How well do first-principles methods describe Cu5Sn2S7 (C2)?

Volume
- calculated, DFT (r2SCAN): 19.52 Å³/atom
- calculated, DFT (PBE): 20.1 Å³/atom
- calculated, CHGNet 0.3.0 (machine-learned potential): 19.94 Å³/atom
- calculated, DFT (PBEsol): 19.2 Å³/atom
- calculated, WC: 19.4 Å³/atom
- measured: 19.59 Å³/atom (293 K, diffraction)